Simulation summary

Be₂CON₂ [Cmc2₁, #36] by r2SCAN+rVV10 → E_form -1.30 eV atom⁻¹
A-type Y₂O₃ [P3̄m1, #164] by r2SCANh → V/N 13.5 Å³ per atom; vs observed: Y2O3 (Ia-3): volume = 14.81 Å³/atom (diffraction)